Simulation summary

formula & space group & method & remark & result & measured \\
\hline
La2YAg3 & P4/mmm & DFT (r2SCAN) & - & absorption of a small sphere in water (400 to 700 nm) 28 μm²/μm³; absorption of a small sphere in water (700 to 1350 nm) 7.3 μm²/μm³ & - \\
YIr2Al5 & Immm & DFT (r2SCAN) & - & permittivity at 633 nm (ε1) -4.7; permittivity at 633 nm (ε2) 21 & - \\
SrMg6Al2 & P4/mmm & DFT (r2SCAN) & - & shear modulus 24.8 GPa; Young's modulus 61.8 GPa; Poisson ratio 0.24; density 2.18 g/cm³; hydrostatic bulk modulus 40.3 GPa; universal anisotropy index 1.5 & - \\
CsBe2Cl5 & C2 & r2SCAN + spin-orbit coupling & - & r2SCAN gap with the coupling 6.59 eV & - \\
NaTlMg2Cl8 & P2/m & DFT (r2SCAN) & - & distance to the next valence band 0.02 eV & - \\
C3H10CdNO7P & Cc & r2SCAN+rVV10 & - & volume 8.6 Å³ per atom & volume 8.83 Å³/atom (153 K, diffraction) \\
Y3Pd2In & P4/mmm & DFT (r2SCAN) & - & nearest neighbours (Y–Pd) 3.01 Å; nearest neighbours (Y–In) 3.28 Å & - \\
MgTi3Zn6 & P2_1/m & DFT (r2SCAN) & - & volume 15.4 Å³ per atom & - \\
K2BaCd2H8 & R-3m & DFT (r2SCAN) & - & nearest neighbours (Cd–H) 1.82 Å; nearest neighbours (K–H) 2.72 Å; nearest neighbours (Ba–H) 2.73 Å & - \\
Y2Ti2Fe15 & R-3m & DFT (r2SCAN) & - & magnetisation 1.45 T; spin polarisation at Fermi level -20 % & - \\
La2CuTe & Cmcm & r2SCAN+rVV10 & - & bulk modulus 56 GPa & - \\
CsHTe & Amm2 & r2SCAN+rVV10 & - & field gradient Vzz (H) 3.03 ×10²¹ V/m²; field gradient's asymmetry (H) 0.00; quadrupole coupling size (H) 0.210 MHz; highest NQR line (H) 0.157 MHz; field gradient Vzz (Te) 85.8 ×10²¹ V/m²; field gradient's asymmetry (Te) 0.00 & - \\
cubic LiZnSb & - & DFT (r2SCAN) & - & nearest neighbours (Li–Sb) 2.75 Å; nearest neighbours (Zn–Sb) 2.75 Å & - \\
Hf3Ag2 & I4/mmm & DFT (r2SCAN) & metallic, and in good metals electrons carry most of the heat & bulk over shear modulus 2.40; longitudinal sound speed 3.85 km/s; transverse sound speed 1.99 km/s; mean sound speed 2.23 km/s; Debye temperature 245 K; minimum lattice thermal conductivity 0.59 W/(m K) & - \\
c-Zr3N4 & I-43d & DFT (r2SCAN) & - & bulk modulus 194 GPa & bulk modulus 219 GPa (cubic (c-Zr3N4)) \\
SrPd4SbAs2 & P4/mmm & DFT (r2SCAN) & - & interband ε2 (3 eV) 7.6; interband ε2 (5 eV) 6.3 & - \\